Simulation summary

[PBE] CdZnTe2 (space group P3m1), (11-20) surface, 9.0 Å film: theoretical band gap = 1.7 eV
[LDA] trigonal intermetallic Pt2Al3 (space group No. 164), Pd on the Pt site, 1/12 substitution (remark: doubtful: it includes the strain energy of another functional's geometry): substitution energy = 0.5 eV
[PBE] trigonal Al2CS(11-20) (space group No. 156), 6.9 Å slab: ionization energy = 4.9 eV
[r2SCAN] ferroelectric LiNbO3 (space group R3c), (11-20) surface, 7.8 Å film: electron affinity = 4.1 eV; vs experiment: LiNbO3 (R3c): electron affinity 1.5 eV
[PBE] orthorhombic barium tantalum niobium oxide (BaTaNb2O6) (space group No. 38), neutral O-site vacancy (next to 2 Nb and 2 Ta), 30 atoms per supercell: density of states within about 0.4 eV of the Fermi level = 0.339 states/eV per atom
[PBEsol] trigonal intermetallic Ni2Au2In3Sn3 (space group No. 156), Ga on the Sn site (site 3 of 3), 11.1% Ga doping: lattice constant a = 4.246 Å, lattice constant c = 13.02 Å, mean distance from the doped site to its 9 nearest neighbours = 2.848 Å, change in volume per atom = -0.810 %
[PBEsol] trigonal yttrium aluminum silicide (YAl2Si2) (space group No. 164), (11-20) slab, 10.4 Å slab: mean distance to the nearest neighbour = 2.568 Å, distance between the film's outermost nuclei = 8.687 Å, shortest distance between two atoms = 2.480 Å
[PBE] W2MoSi6 (space group C222), (001) surface, 13.2 Å film (remark: doubtful: it includes the strain energy of another functional's geometry): surface energy = 2.0 J/m2
[r2SCAN] monoclinic intermetallic AgIn (space group No. 6): mean distance from Ag to its 10 nearest neighbours = 2.990 Å
[HSEsol] Mg2SnSiN4 (space group Pm): theoretical band gap = 1.2 eV
[PBE] tetragonal strontium zirconium lead oxide (Sr2ZrPbO6) (space group No. 127): mean electron effective mass = 0.33 m_e
[PBE+D3(BJ)] 4H(b)-TaSe2, two-dimensional crystal, 2-layer (remark: doubtful): cleavage energy = 0.7 J/m2
[r2SCAN] cubic strontium boride (SrB6) (space group No. 221), (110) slab, 11.9 Å slab: mean distance to the nearest neighbour = 1.875 Å, distance between the film's outermost nuclei = 10.58 Å, shortest distance between two atoms = 1.609 Å
[r2SCAN] trigonal iron cobalt silicide (FeCoSi) (space group No. 164), Ga on the Fe site (site 2 of 2), -1.2% biaxial strain in the (0001) plane (indexed on the ordered cell), 25% Ga doping: density of states within about 0.4 eV of the Fermi level = 0.370 states/eV per atom, spin polarisation near the Fermi level = 31.54 %, net spin moment of the cell = 8.014 μB, largest spin moment on one atom = 2.962 μB
[LDA] trigonal intermetallic Ag7In3 (space group No. 156), Sn on the In site (site 3 of 3), 16.7% Sn doping: density of states within about 0.4 eV of the Fermi level = 0.303 states/eV per atom
[PBEsol] hexagonal Sc2CO(11-20) (space group No. 187), 5.7 Å slab: surface energy = 1.3 J/m2
[HSE06] alpha-cristobalite SiO2(001), 8.9 Å slab: ionization energy = 9.3 eV; vs experiment: SiO2 (amorphous): ionisation energy 9.4 eV
[PBE+D3(BJ)] SiSn (space group R3m), Bi substituting for Sn (site 4 of 5), 20% Bi (remark: doubtful): density of states within about 0.4 eV of the Fermi level = 0.325 states/eV per atom
[PET-OMAD-S (machine-learned potential)] monoclinic HfSnGeSi3N8 (space group No. 6): shear modulus (Hill average) = 48.03 GPa, Young's modulus (Hill average) = 130.5 GPa, highest zone-centre vibration of the computed cell = 1010 cm⁻¹, Poisson's ratio (Hill average) = 0.358, longitudinal speed of sound in a polycrystal = 6.398 km/s, transverse speed of sound in a polycrystal = 3.006 km/s
[r2SCAN] monoclinic ordered TiGe0.5Si0.5O4 (space group No. 5): lattice constant a = 7.835 Å, lattice constant b = 7.930 Å, lattice constant c = 7.799 Å
[PBE0@PBE] trigonal ordered GaP0.5As0.5(11-20) (space group No. 156), 7.8 Å slab: theoretical band gap = 2.9 eV; vs experiment: bulk GaP0.5As0.5 (alloy, F-43m): band gap 2.0 eV (300 K)
[r2SCAN] B19 WIr(100) (space group No. 51), 11.1 Å slab: surface energy = 2.8 J/m2
[PBEsol] rhombohedral Ga2AsBi(11-20) (space group No. 160), 6.4 Å slab: density of states within about 0.2 eV of the Fermi level = 0.131 states/eV per atom
[PBEsol] monoclinic hafnium vanadium selenide (HfVSe4) (space group No. 14), (001) slab, 8.9 Å slab: mean distance to the nearest neighbour = 2.423 Å, distance between the film's outermost nuclei = 7.440 Å, shortest distance between two atoms = 2.315 Å
[HSEsol] CdCl2-type CdBr2 (space group R-3m): theoretical band gap = 3.9 eV; vs experiment: band gap 4.47 eV
[PBEsol] TiZrPTe2, neutral Ti-site vacancy in a sheet, 35-atom supercell, elemental reference states: formation energy = 4.0 eV
[AM05] cubic chromium rhenium oxide (CrReO4) (space group No. 215): volume = 14 Å³/atom; vs experiment: CrReO4 (C2/m): volume 10.23 Å³/atom (diffraction)
[PBE0@PBE] Ga4AlAs5 (space group I-4), (100) surface, 18.2 Å film: theoretical band gap = 1.9 eV; vs experiment: Al0.2Ga0.8As (alloy, F-43m): band gap 1.7 eV (film, host layers of quantum well solar cell)
[PBE] orthorhombic Ga3P2As(010) (space group No. 44), 11.8 Å slab: surface energy = 0.7 J/m2
[PBEsol] rhombohedral hafnium tantalum carbide (HfTaC2) (space group No. 166), (11-20) slab, 6.4 Å slab: work function = 3.8 eV
[r2SCAN] rutile TiO2 (space group No. 136), neutral O-site vacancy, 48 atoms per supercell (remark: doubtful: the moment doesn't fit the electron count, so bands are partly filled on this k-mesh): net spin moment of the cell = 1.558 μB, largest spin moment on one atom = 0.261 μB
[LDA] A-type Y2O3 (space group P-3m1), (0001) surface, 11.6 Å film: theoretical smallest direct gap = 4.152 eV; vs experiment: bulk Y2O3 (cubic bixbyite, Ia-3): optical gap 5.71 eV (powder, diffuse reflectance)